DFT results

Q: What does LDA give for cadmium zinc sulfide (CdZnS2) (R3m)?
A: The calculated band gap is 1.16 eV.

Task: estimate the PBE0+D3(BJ) result for strontium zirconium titanium oxide (Sr2ZrTiO6) (I4/m).
Answer: calculated band gap 5.01 eV

Q: What does LDA give for zinc telluride (ZnTe) ((001) biaxial strain, ε = +0.8%)?
A: The calculated band gap is 1.02 eV.
In the lab, unstrained ZnTe (F-43m) shows a band gap of 2.26 eV (298 K).

Task: estimate the PBEsol result for Sn3Si4C5Ge2 (Cm) ((001) biaxial strain, ε∥ = -2.4%, ε⊥ = 0).
Answer: calculated band gap 0.00 eV

Q: What does revPBE give for gallium aluminum nitride (Ga5AlN6) (P3m1) ((0001) biaxial strain, ε = +2.4%)?
A: The calculated band gap is 2.00 eV.

Task: estimate the HSE06@PBE result for indium gallium sulfide (InGa3S4) (P3m1).
Answer: calculated band gap 2.10 eV

Q: What does LDA give for MnCoPd6 intermetallic (P4/mmm)?
A: The calculated band gap is 0.00 eV.

Q: What does HSE06+D3(BJ) give for gallium phosphide (GaP)?
A: The calculated band gap is 2.34 eV.
Measurements on GaP (F-43m) find a band gap of 2.27 eV (zincblende, 300 K).

Task: estimate the LDA result for Ta4AlTe4Se4 (F-43m).
Answer: calculated band gap 0.00 eV

Task: estimate the PBE result for NbWMo2 intermetallic (P2/m) ((001) biaxial strain, ε = -2%).
Answer: calculated band gap 0.00 eV

Q: What does GW (G0W0@PBE) give for WMoS2Se2 (Cm) ([010]–[001] shear strain: +3.6%)?
A: The calculated band gap is 1.11 eV.
Experimentally, WMoS2Se2 (alloy, P63/mmc) has an optical gap of 1.74 eV (nanostructure, UV-Vis absorbance).

Q: What does GW (G0W0@PBE) give for WSSe (P-6m2)?
A: The calculated band gap is 0.99 eV.
In the lab, WSSe (P3m1) shows an optical gap of 1.89 eV (film, 1 layer, 4 K, reflectance contrast and photoluminescence).

Task: estimate the HSE06 result for Cd3MgSe3Te (P3m1).
Answer: calculated band gap 1.64 eV

Q: What does HSE06 give for magnesium cadmium oxide (Mg3CdO4) (Pm-3m)?
A: The calculated band gap is 2.69 eV.

Q: What does r2SCAN+rVV10 give for Ga2B3N4Sb (R3m)?
A: The calculated band gap is 0.00 eV.

Q: What does rev-vdW-DF2 give for face-centered cubic Hf?
A: The calculated band gap is 0.00 eV.
Experiment gives Hf (phase not stated) a band gap of 0 eV (a metal, no gap).

Q: What does PBE give for h-BN-type MgO (+1.5% uniaxial strain parallel to [0001])?
A: The calculated band gap is 3.22 eV.
In the lab, unstrained MgO (rock-salt, Fm-3m) shows a band gap of 7.8 eV (approximate).

Q: What does PBE0@PBE give for HfPtS2Se2 (P3m1) (+1% uniaxial strain parallel to [1-100])?
A: The calculated band gap is 1.81 eV.

Task: estimate the HSE03 result for TiSi2O6 (C2).
Answer: calculated band gap 5.61 eV

Q: What does HSEsol give for SnHf2SiO8 (Cmm2) (cell parameters taken from SnGe2SiO8)?
A: The calculated band gap is 5.36 eV.

Q: What does optB88-vdW give for MoW3 intermetallic (Fm-3m)?
A: The calculated band gap is 0.00 eV.

Task: estimate the PBE result for CaMg4Y intermetallic (P-6m2) ((0001) biaxial strain, ε = -0.8%).
Answer: calculated band gap 0.00 eV

Task: estimate the r2SCAN0 result for ScBiO2Te (I4mm) ((110) biaxial strain, ε∥ = -3%, ε⊥ = 0).
Answer: calculated band gap 2.29 eV

Q: What does GW (G0W0@PBEsol) give for BaTiO2S (Pm) (-1.6% uniaxial strain parallel to [010])?
A: The calculated band gap is 3.42 eV.

Task: estimate the GW (G0W0@LDA) result for CsCl-type CsI (pressurized to 3 GPa).
Answer: calculated band gap 5.76 eV
When CsI (Pm-3m) at ambient pressure is measured, the band gap is 6.2 eV.

Q: What does WC give for aluminum tantalum niobium oxide (Al2TaNbO8) (P2)?
A: The calculated band gap is 3.31 eV.

Q: What does HSE06 give for Sc2Al3BN6 (P3m1)?
A: The calculated band gap is 3.44 eV.

Q: What does PBE0@PBE give for Ge7Si9 (Pm)?
A: The calculated band gap is 1.60 eV.

Q: What does PBE give for Cu2ZnSnS4 (I-42m) (-3% uniaxial strain along [001])?
A: The calculated band gap is 0.00 eV.

Q: What does HSE06@PBE give for Ga4Te3Se (P3m1) (+3% uniaxial deformation along [0001], cell otherwise fixed)?
A: The calculated band gap is 1.09 eV.

Task: estimate the rev-vdW-DF2 result for AlB5N3P3 (P3m1).
Answer: calculated band gap 0.00 eV

Task: estimate the PBEsol result for Zr2HfO6 (P-3m1) (on the lattice of Zr2TiO6).
Answer: calculated band gap 3.42 eV